DFT results

1. SiClF adsorbed on Si-terminated IrSi(011) (axes b < a < c): r²SCAN+rVV10//rev-vdW-DF2 (remark: the same calculation in rev-vdW-DF2 missed its lab check) energy of formation from HF(g), SiH4(g), HCl(g) and H2(g) -3.87 eV
2. amorphous In-Ga-Zn-O (In:Ga:Zn = 1:3:2), O atom (bonded to 2 Ga and 1 Zn at 1.82 to 2.00 Å) (the lower in coupling of 2 such), defect-free quenched configuration #7: LAK on r²SCAN geometries (remark: such values missed their lab check; a learned potential made the glass) C_Q(¹⁷O) 5.05 MHz
3. *CF3C(O)CC(O)O → *CF3C(O)CCO + *O over Cu(111): r²SCAN+rVV10//rev-vdW-DF2 (remark: not checked against measurements) ΔEr (each adsorbed species calculated separately) 0.28 eV
4. ferroelectric TaLiO3 (R3c), substitutional Cu on the Li site (Cu_Li): DD-RSH-CAM d_min(Cu–O), q = +1 1.98 Å, copper displacement from the lattice site in the +1 charge state 0.12 Å, d_min(Cu–O), q = 0 2.03 Å, copper displacement from the lattice site in the 0 charge state 0.54 Å
5. O vacancy in amorphous In–Ga–Zn–O with a cation ratio In:Ga:Zn of 1:3:6, mean across 3 O positions with 1 In/1 Ga/2 Zn coordination: HSE06 hybrid DFT (remark: a learned potential made the glass; probably too shallow; leaves out levels buried in the valence band; some of its traps are shallow in r2SCAN, and may ionise in a larger cell) occupied Kohn-Sham defect level with respect to the conduction band edge, charge 0 -1.86 eV
6. rutile RhO2: optB88-vdW//rev-vdW-DF2 (remark: not checked against measurements; open d shells are described poorly without a U) heat of formation -1.02 eV/atom [experiment: formation enthalpy = -245 kJ/mol (extrapolated from measurements at 850 to 1,050 K, at 298 K, from a solid-state electrochemical cell's emf)]
7. H_i defect in amorphous In-Ga-Zn oxide, cation ratio In:Ga:Zn = 10:1:1, averaged over sites: DD-PBE0 (remark: a learned potential made the glass; not checked against measurements) lowest one-hop O–O proton transfer barrier, q = +1 0.71 eV
8. gas-phase reaction Rh(allyl)(CO)2 + NH3 → Rh(NH2)(CO)2 + propene: ωB97M(2)//PBE0-D3(BJ) (remark: not checked against measurements; the saddle lies below the separated products; the barrier from the reactants' complex may be much higher) one-step activation enthalpy at 298 K relative to the separated reactants 84.7 kJ/mol